DFT-r2SCAN run on NbTiN2 in Pmm2, #25 finished: volume = 10.3 Å³/atom
MACE-MPA-0 (machine-learned potential) run on Ga2PAs in Cm, #8, biaxially strained by -2% in the (100) plane finished: volume = 21.6 Å³/atom
DFT-r2SCAN run on HfGeO4 in P-42_1m, #113 finished: volume = 10.9 Å³/atom; vs experimental value: HfGeO4 (I41/a): volume = 10.34 Å³/atom (diffraction)
DFT-PBEsol run on D022 Al3V in I4/mmm, #139, biaxially strained by +1.2% in the (001) plane finished: volume = 14.7 Å³/atom
PET-OMat-S (machine-learned potential) run on GaRbO2 in Fd-3m, #227 finished: volume = 18.9 Å³/atom
DFT-PBE run on kesterite SnZnCu2S4 finished: volume = 20.5 Å³/atom; vs experimental value: volume = 20.02 Å³/atom (293 K, diffraction)
MACE-MPA-0 (machine-learned potential) run on Ta7ZrC8 in I4/mmm, #139 finished: volume = 11.4 Å³/atom
DFT-PBE run on MgZn3O4 in I-42m finished: volume = 12.3 Å³/atom
DFT (LDA) run on chalcopyrite InAgSe2 finished: volume = 27.0 Å³/atom; vs experimental value: volume = 27.27 Å³/atom (diffraction)
DFT-PBEsol run on Al4Ni3Co in P4/mmm, #123, at a pressure of 3 GPa finished: volume = 11.4 Å³/atom
DFT-PBEsol run on Hg5SeTe4 in Cm, +1% biaxial strain in the (001) plane finished: volume = 33.7 Å³/atom
PET-MAD-S 1.6 (machine-learned potential) run on GaAlNAs in R3m, +0.5% uniaxial strain along [0001] finished: volume = 16.1 Å³/atom